DFT results

With MACE-MPA-0 (machine-learned potential), we obtain for HfTiO4 in P-421m a V/N of 12 Å³/atom.

With MACE-MPA-0 (machine-learned potential), we obtain for In2GaAs3 in P3m1 a V/N of 28 Å³/atom.

With PBEsol, we obtain for pyrite-type PtP2 a V/N of 15 Å³/atom. In experiments on it, the volume is 15.40 Å³/atom (diffraction).

With PBEsol, we obtain for zinc-blende GaN in F-43m a V/N of 11 Å³/atom. Experimentally, GaN (P63mc) has a volume of 11.52 Å³/atom (diffraction).

Calculations on GaS in P63mc with PBE+D3(BJ) yield a V/N of 22 Å³/atom. When GaS (P63/mmc) is measured, the volume is 21.57 Å³/atom (diffraction).

Calculations on AlBAsSb in R3m with PET-MAD-S 1.6+D3(BJ) (machine-learned potential) yield a V/N of 20 Å³/atom.

With PBEsol, we obtain for HfSnSi2O8 in Immm a V/N of 10 Å³/atom.

Calculations on BaAl2P2 in P6_3/mmc with PBE yield a V/N of 25 Å³/atom.

Calculations on Ge2Sn4S3Se3 in P2/m with PBEsol yield a V/N of 23 Å³/atom.

With LDA, we obtain for Pd6ZnHg in P-6m2 a V/N of 15 Å³/atom.

Calculations on SrHfSi3O9 in P-6c2 with PBEsol yield a V/N of 14 Å³/atom.

Calculations on β-Si3N4 in P6_3/m with r²SCAN yield a V/N of 10 Å³/atom. Measurements on it find a volume of 10.39 Å³/atom (150 K, diffraction).

With PBEsol, we obtain for Y3BiSe4 in Pm-3m a V/N of 25 Å³/atom.

With PET-OMAD-S (machine-learned potential), we obtain for zinc-blende AlAs in F-43m a V/N of 23 Å³/atom. Experiment gives it a volume of 22.67 Å³/atom (diffraction).

With SevenNet-0 (machine-learned potential), we obtain for In3PSb2 in Imm2 a V/N of 33 Å³/atom.

Calculations on InGa2As3 in Cmc21 with PET-OMAD-S (machine-learned potential) yield a V/N of 24 Å³/atom.

Calculations on Cs2PdPt2Se4 in Fmmm with r²SCAN yield a V/N of 30 Å³/atom.

Calculations on Bh CoPt in P-6m2 with PBEsol yield a V/N of 13 Å³/atom. In experiments on CoPt (P4/mmm), the volume is 13.34 Å³/atom (diffraction).

Calculations on SrZrO3 in Pnma with r²SCAN yield a V/N of 14 Å³/atom. Experimentally, SrZrO3 (Pnma) has a volume of 13.79 Å³/atom (diffraction).

With PBEsol, we obtain for Mg5S4Se in R3m a V/N of 23 Å³/atom.

With SevenNet-0 (machine-learned potential), we obtain for ScHf2C3 in P-3m1 a V/N of 13 Å³/atom.

With MACE-MPA-0 (machine-learned potential), we obtain for Sr3Zr2SnO9 in Cmmm a V/N of 14 Å³/atom.

Calculations on Ta2CN in Imm2 with PET-MAD-S 1.6 (machine-learned potential) yield a V/N of 11 Å³/atom.

With PBE, we obtain for NaAgTaSbO6 in R3 a V/N of 12 Å³/atom.

With PET-MAD-S 1.6 (machine-learned potential), we obtain for Cd3STe2 in I-4m2 a V/N of 32 Å³/atom.

Calculations on Sr in Im-3m with revPBE yield a V/N of 53 Å³/atom. As measured, Sr (Fm-3m) has a volume of 56.32 Å³/atom (diffraction).

With PBEsol, we obtain for ScInAl6N8 in Cm a V/N of 11 Å³/atom.

With r²SCAN, we obtain for YIn2GaN4 in Cm a V/N of 15 Å³/atom.

With PBEsol, we obtain for ZrSiS in P4/nmm a V/N of 17 Å³/atom. Experimentally, it has a volume of 16.95 Å³/atom (diffraction).

Calculations on CuO in P4_2/mmc with SevenNet-l3i5 (machine-learned potential) yield a V/N of 11 Å³/atom. In the lab, CuO (C2/c) shows a volume of 10.13 Å³/atom (diffraction).

Calculations on LaCuSb2 in P4/nmm with PBE+D3 yield a V/N of 25 Å³/atom.

Calculations on CdZnGeO4 in Pmc21 with PBEsol yield a V/N of 11 Å³/atom.